Simulation summary

compound; space group; system; functional; remark; result; lab value
SrYNO; P4/mmm, tetragonal; -; DFT-LDA; -; ΔEf -2.65 eV atom⁻¹; -
NaKSe; F-43m, cubic; -; r²SCAN+D3(BJ); -; ΔEf -1.24 eV atom⁻¹; -
Zn2SnSe4; I-4; at 1.5 GPa; DFT (PBEsol); -; calculated bandgap energy 0.76 eV; -
CdSiN2; I-42d, tetragonal; -2.25% biaxial strain in (001), no Poisson relaxation; HSE06 hybrid DFT; -; calculated minimum direct band gap 3.927 eV; -
CoSbS; P213; -; DFT (PBEsol); -; "lowest optical phonon frequency at Γ (imaginary shown as negative) 113.3 cm^-1; average lattice thermal conductivity at 300 K 15.27 W/mK; orientation-averaged phonon thermal conductivity at 300 K for isotopically pure material 15.46 W/mK"; CoSbS (phase not stated): thermal conductivity = 9.6 W/(m K) (298 K)
Ba2LuPO6; Fm-3m, cubic; -; rSCAN; -; calculated minimum direct band gap 5.173 eV; -
SrCaMgS3; C2/c; -; PET-OMat-S (machine-learned potential); without LO-TO splitting; maximum zone-center phonon frequency (no LO-TO splitting) 288 cm^-1; -
GaAl3PAs3; Pmm2, orthorhombic; -; DFT (PBEsol); -; ε(0) 12.0; -
ScInO2; P63/mmc, hexagonal; -; HSE03; doubtful: the gap is so narrow that the bands may be inverted; hole effective mass (harmonic mean over directions) 0.259 m_e; -
Sn3Ge3SeSTe4; Cm, monoclinic; -; DFT (PBEsol); doubtful: the cells may differ in a second way, such as a distortion that only some of them made, so their differences needn't come from the stated change; "maximum zone-centre vibrational frequency of the computational cell 193.0 cm^-1; formation energy referenced to the Cm phases of Sn3Ge3Se2Te4 and Sn3Ge3S2Te4 1.039 meV atom⁻¹"; -
BaLa2SnO6; R3, rhombohedral; -; r²SCAN+SOC; -; atomic volume 16.9 Å3/atom; -
MgCdZn2Se4; I-42m, tetragonal; -; MACE-MPA-0+D3(BJ) (machine-learned potential); -; bulk elastic modulus 54 GPa; -
tetragonal SrWO4; -; [110] axis strained uniaxially by +0.8%; PET-MAD-S 1.6 (machine-learned potential); -; "strain energy 0.285 meV atom⁻¹; uniaxial stress (+ tensile, − compressive) 0.785 GPa"; -
Ti4MoIr3; P4/mmm, tetragonal; -; BEEF-vdW; -; atomic volume 15.3 Å3/atom; -
Ta4Nb3Ti; P4/mmm, tetragonal; -; DFT (PBEsol); without LO-TO splitting; maximum zone-center phonon frequency (no LO-TO splitting) 214 cm^-1; -
AsCl2Br; P1; -; HISS; -; calculated bandgap energy 3.52 eV; -
Si2CGe; P3m1, trigonal; -; r2SCAN meta-GGA; -; "ρ0λ within the basal plane 26.40 10⁻¹⁶ Ω m²; ρ × λ parallel to the c axis 58.53 10⁻¹⁶ Ω m²"; -
Y2SiS; P4/mmm, tetragonal; -; HSEsol; -; bulk elastic modulus 85 GPa; -
tetragonal SiS2; I-42d; +0.8% biaxial strain in the (110) plane; r2SCAN meta-GGA; -; "lattice parameter a 5.547 Å; lattice parameter c 8.764 Å; calculated density 2.271 g/cm^3; average distance from each atom to its closest neighbor 2.137 Å; minimum distance from S to its nearest neighbors 2.137 Å; maximum distance from S to its first-shell neighbors 2.138 Å"; "unstrained SiS2 (I-42d): a = 5.42, c = 8.718 Å (diffraction); unstrained SiS2 (Ibam): density = 2020 kg/m³ (298 K)"
SrGeSSe; P4/mmm, tetragonal; -; MS2; -; hole effective mass (harmonic mean over directions) 0.128 m_e; -
HfPt2Ga; P63/mmc; +0.75% biaxial strain in the (11-20) plane; DFT (PBEsol); -; atomic volume 16.9 Å3/atom; -
YVCu2Te4; P2/m, monoclinic; -; r²SCAN+D3(BJ)-ATM; -; calculated bandgap energy 0.00 eV; -
In5Ga2P7; I-4m2, tetragonal; -; HSE06 hybrid DFT; -; ΔEf -0.37 eV atom⁻¹; -
Cd2Zn2SeS3; C2, monoclinic; lattice parameters set to Mg2Zn2SeS3 values; DSH; -; calculated minimum direct band gap 3.045 eV; -
WSn; P6/mmm, hexagonal; lattice parameters set to VSn values; DFT (PBEsol); -; "ρph(300 K) in the ab plane 19.36 μΩ-cm; phonon contribution to the c-axis resistivity at 300 K 10.95 μΩ-cm; λep 0.394; 300 K electron mean free path 8.112 nm"; -
CdIn2GeSbAs3; Cm; -; DFT (PBEsol); -; atomic volume 28.0 Å3/atom; -
ZrPbO4; I41md, tetragonal; -; HSE06 hybrid DFT; -; calculated bandgap energy 2.42 eV; -
ordered Mo0.25W0.75O3; Pm, monoclinic; -; r2SCAN meta-GGA; -; atomic volume 14.0 Å3/atom; -
TiSe2Br2; C2/m, monoclinic; -; BEEF-vdW; doubtful; CBM effective mass 2.14 m_e; -
KMg4SbBi2; P4/mmm, tetragonal; [001] axis strained uniaxially by +2.4%; PBEsol+D3(BJ); -; atomic volume 29.4 Å3/atom; -
TaPd2Al; P4/mmm; +2% biaxial strain in the (001) plane, other dimensions held; PET-OMat-S (machine-learned potential); -; lowest optical phonon frequency at Γ (imaginary shown as negative) 95.10 cm^-1; -
VGe2; P6222, hexagonal; -; HSE06 hybrid DFT; -; ΔEf -0.18 eV atom⁻¹; -